RbTiO5As in Pna21 by PBE+D3 (remark: of the electrons alone, at long wavelengths) -> optical refractive index 1.97, birefringence 0.119 [lab value: refractive index 1.8294 (at 633 nm, least principal value), size of the birefringence 0.0782 (at 1064 nm)]
CoRbF3 in Pm-3m by RPBE (remark: of the electrons alone, at long wavelengths) -> optical refractive index 1.70, birefringence 0.000 [lab value: refractive index 1.504 (powder, at 589 nm, grain immersion)]
B4C in Cm by B3LYP (remark: of the electrons alone, at long wavelengths) -> optical refractive index 2.51, birefringence 0.0383 [lab value: B4C (trigonal, R-3m): refractive index 3.231 (at 589 nm)]
åkermanite (MgCa2Si2O7) by PBE0 (remark: of the electrons alone, at long wavelengths) -> optical refractive index 1.63, birefringence 0.00831 [lab value: refractive index 1.63 (akermanite, at 589 nm, single value for birefringent crystal), size of the birefringence 0.006 (åkermanite)]